Computed values

Task: estimate the GGA-PBEsol result for CdCu4Zr (space group F-43m, #216).
Answer: E_form -0.17 eV per atom

Q: What does GGA-PBEsol give for Zn2GaAl (space group Pmma)?
A: The bulk modulus B is 79 GPa.

Q: What does HSE06 hybrid DFT give for Ti2Nb2C3 (space group R-3m)?
A: The atomic volume is 11.8 Å3/atom.

Task: estimate the rVV10 result for C10H8Br2Cl2P2Pt (space group P-1).
Answer: E_form -0.15 eV per atom

Q: What does MACE-MPA-0 (machine-learned potential) give for AsIn5P2SnTe (space group P1, #1) (remark: without LO-TO splitting)?
A: The top zone-centre optical mode is 296 1/cm.

Q: What does r2SCAN meta-GGA give for GaLiYb (space group P-6m2, #187)?
A: The E_form is -0.34 eV per atom.

Q: What does PBEsol+D3(BJ) give for hexagonal lithium peroxide?
A: The atomic volume is 8.0 Å3/atom.
In experiments on LiO (P63/mmc), the volume is 8.37 Å³/atom (diffraction).

Task: estimate the HSE06 hybrid DFT result for NiSi5TaTi (space group P4/mmm, #123).
Answer: lowest zone-centre optic mode frequency (negative when imaginary) -170.5 1/cm

Task: estimate the M08-HX result for Se2Sr2Te (space group I4/mmm, #139).
Answer: theoretical smallest direct gap 4.494 eV

Q: What does r2SCAN-L give for Au2BaBi2 (space group P21/m, #11) (remark: doubtful: it includes the strain energy of another functional's geometry)?
A: The E_form is -0.53 eV per atom.

Task: estimate the r2SCAN+D3(BJ) result for C6Cl2N2S4 (space group P21/c, #14) (under an applied pressure of 4 GPa) (remark: doubtful).
Answer: orientationally averaged effective hole mass (harmonic average) 1.512 m_0

Task: estimate the Stillinger-Weber (force field) result for Hg4Zn4SeSTe6 (space group P1) (+3.6% biaxial strain in the (001) plane).
Answer: strain energy 18.52 meV per atom and average of the two in-plane principal stresses (tension taken as positive) 2.761 GPa

Q: What does HSE06 hybrid DFT give for triiron boride (space group Pnma, #62)?
A: The magnetic moment is 1.97 Bohr magnetons per atom.

Q: What does r2SCAN meta-GGA give for Cr2O8Sr3 (space group R-3m, #166) (uniaxial [0001] strain of +0.75%)?
A: The cell length a is 5.553 Å, the c is 20.41 Å, the ρ is 4.523 g/cm^3, the mean nearest-neighbor separation is 1.888 Å, the shortest O nearest-neighbour distance is 1.696 Å and the longest center-to-vertex distance in the O coordination polyhedron is 1.712 Å.
In the lab, unstrained Cr2O8Sr3 (trigonal R-3m) shows a = 5.562, c = 20.221 Å (single crystal, earlier single-crystal diffraction).

Task: estimate the DFT-LDA result for Hf4Se8Te2Zr (space group P3m1, #156) (remark: doubtful: it includes the strain energy of another functional's geometry).
Answer: E_form -1.21 eV per atom

Task: estimate the RPA@r2SCAN result for AlNbPd2 (space group P4/mmm, #123).
Answer: E_form -0.63 eV per atom

Task: estimate the r2SCAN meta-GGA result for Al3As5Ga4N2 (space group R3m, #160).
Answer: atomic volume 19.2 Å3/atom

Q: What does SevenNet-0 (machine-learned potential) give for Mg3MoN4 (space group Pmn21, #31)?
A: The atomic volume is 13.1 Å3/atom.

Task: estimate the MACE-MPA-0 (machine-learned potential) result for AlB4Mn2W (space group Pmmm, #47) (remark: without LO-TO splitting).
Answer: top zone-centre optical mode 826 1/cm

Task: estimate the HSE06+D3(BJ) result for C4H6N6O3 (space group C2/c, #15).
Answer: theoretical Eg 3.43 eV

Q: What does WC give for Be4CdTe5 (space group P3m1)?
A: The theoretical Eg is 0.86 eV.

Task: estimate the HSE06 hybrid DFT result for Cu2Mo (space group I4/mmm, #139).
Answer: DOS within ~0.2 eV of EF 0.536 states/eV per atom and average electron speed at the Fermi level 6.143 10⁵ m/s

Q: What does MACE-MPA-0 (machine-learned potential) give for Hf2Zr2RuRh3 (space group Cm)?
A: The relative energy vs. the Amm2 ordering with 40% heteroatomic pairs is 15.03 meV per atom.

Q: What does vdW-DF-C09 give for Ag3CuSe2 (space group R32) (-1% biaxial strain in the (11-20) plane)?
A: The DOS within ~0.2 eV of EF is 0.055 states/eV per atom, the strain energy is 0.817 meV per atom and the average of the two in-plane principal stresses (tension taken as positive) is -0.671 GPa.